[PBE+D3(BJ)] MoReS2Se2 (P3m1): volume = 18 Å³ per atom
[GGA-PBE] AlMoN2 (P6_3/mmc): volume = 10 Å³ per atom
[LDA] B2NAs (P-6m2): volume = 13 Å³ per atom
[GGA-PBEsol] YHfFe4 (F-43m): volume = 14 Å³ per atom
[optB88-vdW] Sr2Ta2Ir4Ga (C2/m): volume = 22 Å³ per atom
[GGA-PBE] ScZnAlC2 (P-4m2): volume = 14 Å³ per atom
[GGA-PBEsol] ordered Mg0.5Zn0.5Te (R-3m): volume = 24 Å³ per atom
[LDA] beta-WC: volume = 10 Å³ per atom [lab value: WC (P-6m2): volume = 10.38 Å³/atom (300 K, diffraction)]
[PET-OMAD-S (machine-learned potential)] W2MoSi6 (C222), (001) in-plane biaxial strain of -1%: volume = 13 Å³ per atom
[MACE-MPA-0 (machine-learned potential)] PbTaO3Se (Amm2): volume = 22 Å³ per atom
[GGA-PBEsol] VOSe (Pmn21): volume = 15 Å³ per atom
[GGA-PBE] Y2Sc2InN5 (I4/mmm), +1% biaxial strain in the (001) plane: volume = 13 Å³ per atom
[r2SCAN+D3(BJ)] TaMo2ReS8 (P2/m), at 1.5 GPa: volume = 18 Å³ per atom
[PBE+D3(BJ)] ordered MgBr0.5Cl1.5 (P-1): volume = 23 Å³ per atom
[CHGNet 0.3.0 (machine-learned potential)] In3AlN4 (Pm): volume = 15 Å³ per atom
[GGA-PBE] ZnBi2SnO6 (Cm): volume = 15 Å³ per atom
[GGA-PBEsol] ZrTaC2 (P4/mmm): volume = 12 Å³ per atom
[GGA-PBE] BaNi2PAs (P4mm), uniaxial [110] strain of +0.8%: volume = 20 Å³ per atom
[GGA-PBE] Ca2Zn3Se2Te3 (R3m): volume = 32 Å³ per atom
[SevenNet-0 (machine-learned potential)] Sn7Si (P3m1), +1.5% biaxial strain in the (0001) plane: volume = 35 Å³ per atom
[GGA-PBE] NbTi2VSi4 (Pmmm): volume = 15 Å³ per atom
[LAK] CdSnMoO6 (P312): volume = 13 Å³ per atom
[CHGNet 0.3.0 (machine-learned potential)] β-K2Hg3Ge2S8, uniaxial [100] strain of -1.5%: volume = 28 Å³ per atom [lab value: unstrained K2Hg3Ge2S8 (C2): volume = 25.76 Å³/atom (293 K, diffraction)]
[LDA] Ga4Al2N5P (P3m1): volume = 12 Å³ per atom
[PBE+U] CrMn2AsO7 (Cm): volume = 13 Å³ per atom
[GGA-PBE] Cu (I4/mmm): volume = 12 Å³ per atom [lab value: Cu (Fm-3m): volume = 11.81 Å³/atom (diffraction)]
[LDA] In2AlSb3 (C222): volume = 32 Å³ per atom
[PBE+U] Ca4NiMoO8 (Cmmm): volume = 13 Å³ per atom
[MACE-MPA-0+D3(BJ) (machine-learned potential)] ordered Ge0.25Si0.75O2 (P312): volume = 16 Å³ per atom
[PET-OMAD-S (machine-learned potential)] alpha-Sn: volume = 35 Å³ per atom [lab value: volume = 34.19 Å³/atom (diffraction)]
[revTPSS] HfC (P63mc): volume = 14 Å³ per atom
[SevenNet-0 (machine-learned potential)] InGa3As4 (Amm2), +1.5% biaxial strain in the (001) plane: volume = 26 Å³ per atom